Computed values

MgSnHgO3 [Pmm2, orthorhombic], 12 GPa by GGA-PBEsol → lattice constant a 3.169 Å, lattice constant b 14.62 Å, lattice constant c 3.194 Å, density 8.787 g/cm³, mean distance to the nearest neighbour 2.113 Å, mean distance from the Hg site to its 5 nearest neighbours 2.284 Å
CuHfF6 [P-1] by PET-MAD-S 1.6 (machine-learned potential) (remark: doubtful) → formation energy -3.1 eV/atom
InAl3 [I4/mmm, tetragonal], (001)-plane biaxial strain: -2% by PET-OMat-S (machine-learned potential) → lowest optical phonon at the zone centre (negative if imaginary) 112.1 cm⁻¹
V5HfCN5 [P3m1, trigonal], (0001)-plane biaxial strain: -2.4% by r²SCAN → strain normal to the (0001) plane 1.594 %
Ti2ZrHfO8 [Pmmm, orthorhombic], (001)-plane biaxial strain: +1% by HSEsol → calculated smallest direct gap 3.313 eV
cubic AlLaO3 [Pm-3m, cubic], ε_[111] = +0.8%, uniaxial by GGA-PBE → calculated smallest direct gap 3.592 eV [measured: unstrained AlLaO3 (R-3c): band gap 5.6 eV (single crystal, optical measurement)]
PbFCl-type NdOCl, ε_[100] = +1%, uniaxial by PET-OMat-S (machine-learned potential) → energy relative to the unstrained cell 0.511 meV/atom, uniaxial stress, positive in tension 0.920 GPa
MoWNbS6 [Cm, monoclinic] by optB86b-vdW → density of states within about 0.2 eV of the Fermi level 0.341 states/eV per atom
TaScPb2O6 [Pmm2, orthorhombic] by rVV10 → electron effective mass 0.33 m_e
CP2 [Pa-3, cubic] by PBE+D3(BJ) → volume 12 Å³/atom
Sn2Hf4SiGeO16 [P-4m2, tetragonal], ε_[110] = +1.6%, uniaxial by GGA-PBE → calculated band gap 3.4 eV
SrPt2 [Fd-3m] by GGA-PBE → density of states within about 0.2 eV of the Fermi level 0.675 states/eV per atom